Simulation summary

According to r²SCAN, CFO₃RbZn [P6̄m2, No. 187] has a calculated smallest direct gap of 1.683 eV.

According to HSE06, Hg4ZnSeTe4 [I-4m2] (-1% biaxial strain in the (001) plane) has a calculated smallest direct gap of 0.193 eV.

At the PBE0 level, ordered GeS₀.₂₅Se₀.₇₅ [Pm, No. 6] shows a calculated smallest direct gap of 2.264 eV.

According to HSE06+D3, C6H6In2F2O4 [P-1] (at 0.5 GPa) has a calculated smallest direct gap of 4.414 eV.

At the PBEsol level, Ba₃Bi₂ [R3̄c, No. 167] shows a calculated smallest direct gap of 0.664 eV.

According to r2SCAN+rVV10, CuGaSTe [R3m] (remark: doubtful: the gap is so narrow that the bands may be crossed or inverted) has a calculated smallest direct gap of 0.673 eV.

According to GW (G0W0 from r2SCAN), SiSn [F-43m] (+0.75% biaxial strain in the (111) plane) has a calculated smallest direct gap of 1.220 eV.

According to LDA, chalcopyrite MgSiAs2 [I-42d] (-4.5% biaxial strain in the (100) plane, other dimensions held) has a calculated smallest direct gap of 0.942 eV. In the lab, unstrained MgSiAs2 (I-42d) shows a band gap of 1.83 eV.

At the PBE0 level, Cs₃I₂ORb [Immm, No. 71] (+1% (001) biaxial strain) shows a calculated smallest direct gap of 2.715 eV.

At the HSE06+D3 level, AuC₃ClF₅N [P2₁/m, No. 11] shows a calculated smallest direct gap of 4.529 eV.

According to CAM-B3LYP, C₂₈H₁₄Cl₂N₄ [P1̄, No. 2] (+2.25% (001) biaxial strain) (remark: doubtful: the k-mesh, or the interpolation on it, may be too coarse) has a calculated smallest direct gap of 1.715 eV.

At the optPBE-vdW level, tetraarsenic pentasulfide (As₄S₅) [P2₁/m, No. 11] shows a calculated smallest direct gap of 1.864 eV.